The (100) surface of TiSiO4 (titanium orthosilicate) [Cmmm] (12.6 Å film) was studied in PBE, where its γ_surf equals 0.54 J m⁻². Within mBJ, Ge2Sb2S5 [Cm] is found to have a calculated E_gap of 0.35 eV. A neutral Sb vacancy in Sb3As [R-3m] (under +1.5% of biaxial strain in the (0001) plane, 32-atom cell, As-rich) was studied in optB88-vdW (remark: doubtful: it includes the strain energy of another functional's geometry), where its defect formation energy equals 1.44 eV. A 2D sheet of NbSnS4 was studied in HSE06 (remark: doubtful: this k-mesh is coarse for a metal), where its workfunction equals 5.54 eV. Within SevenNet-l3i5+D3(BJ) (machine-learned potential), tetragonal barium plumbate [I4/mcm] is found to have an average volume per atom of 16.1 Å3/atom. As measured, BaPbO3 (C2/m) has a volume of 15.47 Å³/atom (diffraction). The (001) surface of rock-salt RbCl [Fm-3m] (6.5 Å film) was studied in LDA, where its ionisation energy equals 6.25 eV. Within PET-OMAD-S (machine-learned potential), HfTi3N4 [P4/mmm] is found to have an average volume per atom of 9.9 Å3/atom. Within PW91, Si2GeC [P-4m2] is found to have an average volume per atom of 15.4 Å3/atom. zinc-blende cadmium(II) sulfide [F-43m] was studied in HSE06, where its calculated E_gap equals 2.21 eV. Measurements on it find a band gap of 2.4 eV (sphalerite). SnGeSb2Te3Se2 [Cm] was studied in PBE, where its SnGeSb2Te5–SnGeSb2Se5 mixing energy (Cm endmembers as reference) equals 6.494 meV/atom. Within LDA, the V(Mo)^{0} defect in a sheet of MoTe2 (molybdenum ditelluride) (36-atom cell) (remark: doubtful) is found to have a cell spin magnetic moment of 0.488 Bohr magnetons and a highest spin magnetic moment among all atomic sites of 0.070 Bohr magnetons. delta-Pd2Al3 [P-3m1] was studied in PBE, where its DOS within ~0.4 eV of EF equals 0.241 states/eV per atom. The (100) surface of rutile VO2 [P42/mnm] (9.2 Å film) was studied in PBEsol, where its workfunction equals 5.88 eV. Measurements on VO2 (P21/c) find a work function of 4.81 eV. The Al(Y)^{0} defect in orthorhombic yttrium orthoaluminate (40-atom cell, from the pure elements) was studied in PBEsol (remark: doubtful: it includes the strain energy of another functional's geometry), where its defect formation energy equals 3.59 eV. Within MACE-MPA-0 (machine-learned potential), the (10-10) surface of Ta5NbN6 [P-62m] (9.0 Å film) is found to have a γ_surf of 2.38 J m⁻². Within PBEsol, Na substituting for Li in LiGeTaO5 [C2/c] (1 in 4) is found to have a unit cell dimension a of 7.565 Å, a unit-cell parameter b of 8.295 Å, a lattice parameter c of 7.510 Å, a mean distance between the dopant and its 3 nearest neighbours of 2.222 Å and a relative change in mean atomic volume of 2.199 %.